[PBE] Pb2ZrTiO6 [Amm2, #38]: volume per atom = 14.3 Å³/atom
[r2SCAN+D3(BJ)-ATM] Rb2SnBr3Cl3 [Fmm2, #42] (remark: doubtful): direction-averaged hole mass m_h (harmonic mean) = 1.060 m_0
[PBE] Mn2SnMoO7 [Cm, #8], neutral V_O center (site 1 of 5), vs. pure elements, 33 atoms/cell (remark: doubtful: it includes the strain energy of another functional's geometry): formation energy = 2.23 eV
[PBE] MnP-type PdGe [Pnma], (010) surface, 3.6 Å film: electronic density of states near the Fermi level (within about 0.4 eV) = 0.512 states/eV per atom
[LDA] GaAl5P6 [C2/m, #12]: electronic density of states near the Fermi level (within about 0.4 eV) = 0.222 states/eV per atom
[PBE+D3(BJ)] ZrSnTe4 [P2/m, #10], two-dimensional structure, 1L nanosheet: enthalpy of formation = -0.33 eV atom⁻¹
[PBE] Li4C2PN3 [Amm2, #38], (110) surface plane, slab thickness = 4.0 Å (remark: doubtful: it includes the strain energy of another functional's geometry): surface formation energy = 0.11 J m⁻²
[PBEsol] Nb4P4Se3S [C2, #5]: average distance from Se to its 4 nearest neighbors = 2.686 Å, average distance from S to its 4 nearest neighbors = 2.628 Å
[AM05] Zr2Ti2GaAl3 [P2/m, #10]: calculated band-gap energy = 0.00 eV
[r2SCAN] rock-salt LiCl [Fm-3m]: volume per atom = 16.3 Å³/atom; vs expt.: volume = 17.00 Å³/atom (diffraction)
[rSCAN] Rh [Fm-3m, #225], (111) surface plane, slab thickness = 10.9 Å: electronic density of states near the Fermi level (within about 0.2 eV) = 1.524 states/eV per atom
[LDA] KNa3Te2 [P-4m2]: electron band mass = 0.22 m_0
[PBE+D3(BJ)] ordered InTe0.5S0.5, two-dimensional structure: electron affinity = 3.62 eV
[AM05] Cd2Be2S3Te [P3m1], neutral S vacancy (next to 1 Be), 32-atom cell, from the pure elements (remark: doubtful: it includes the strain energy of another functional's geometry): formation energy = 2.00 eV
[RPBE] orthorhombic W2C, (010) surface plane, slab thickness = 6.0 Å: work function φ = 3.83 eV; vs expt.: W2C (phase not stated): work function = 3.85 eV (polycrystal, carburised W wire, phase presumed W2C, Richardson constant A = 0.35 A/cm2/K2, thermionic emission)
[PBE] NbMo, (100)-cut slab, t ≈ 8 Å, outermost Mo atoms replaced with W: nearest-neighbor distance averaged over all atoms = 2.682 Å, height difference Δz between the highest and lowest atoms = 6.343 Å, distance from a substituted site to the nearest host atom in the film = 2.621 Å
[MACE-MPA-0 (machine-learned potential)] RuPtO4 [Cmmm, #65]: minimum optical phonon frequency ω_min at the Γ point (imaginary modes negative) = 94.76 cm⁻¹
[PET-OMAD-S (machine-learned potential)] ReTe2 [Pa-3], (110) surface, 6.9 Å film: surface formation energy = 1.15 J m⁻²
[revPBE] L12 Fe3Pt [Pm-3m], (111) surface, 6.4 Å film: magnetization M = 2.26 μB/atom
[r2SCAN] rock-salt ScN [Fm-3m]: calculated band-gap energy = 0.34 eV; vs expt.: band gap = 0.9 eV
[PET-OMat-S (machine-learned potential)] MgCo6Si6 [P6/mmm, #191]: volume per atom = 11.9 Å³/atom
[PBEsol] FeCoNi [Imm2], (010) surface, 3.5 Å film: electronic density of states near the Fermi level (within about 0.2 eV) = 1.524 states/eV per atom, spin polarization P close to the Fermi level = -77.62 %, highest spin magnetic moment among all atomic sites = 2.749 μ_B
[PBE+D3(BJ)] ScNbS4 [P2/m, #10], two-dimensional structure, 2 layers thick: nearest-neighbor distance averaged over all atoms = 2.460 Å, height difference Δz between the highest and lowest atoms = 8.534 Å, mean spacing of neighbouring layers = 5.610 Å
[rev-vdW-DF2] WTiTe4 [P-6m2, #187], As_Te center (next to 3 W), substitution level 1/16: substitution energy = 0.70 eV
[PBEsol] Co3O4 [Fd-3m], neutral Co vacancy (6-fold site), 28-atom cell, O-rich (remark: not the ground state): formation energy = -0.51 eV
[LDA] tetragonal LaC2 [I4/mmm], (001) surface, 19.6 Å film: work function φ = 4.37 eV
[HSE06+D3(BJ)] Al2NP [P3m1, #156], (11-20) surface plane, slab thickness = 3.5 Å: calculated minimum direct band gap = 3.691 eV
[HSE06@PBE] monoclinic InSe, two-dimensional structure, 3 layers thick: calculated minimum direct band gap = 2.052 eV; vs expt.: bulk InSe (layered): smallest direct gap = 1.42 eV (optical)
[PET-OMat-S (machine-learned potential)] CaMnBi2 [P4/nmm], (100) surface, 6.8 Å film (remark: not the ground state): surface formation energy = 0.52 J m⁻²
[PBE] Nb6BiSb [Pm-3, #200], neutral V_Bi center, vs. pure elements, 32 atoms/cell: formation energy = 3.89 eV
[r2SCAN+rVV10] Zr2TiN3 [I4/mmm, #139], (001) surface plane, slab thickness = 20.3 Å: work function φ = 2.17 eV
[PW91] ordered ZnS0.5Se0.5 [R3m, #160], (11-20) surface plane, slab thickness = 3.9 Å: valence band maximum below the vacuum level = 5.96 eV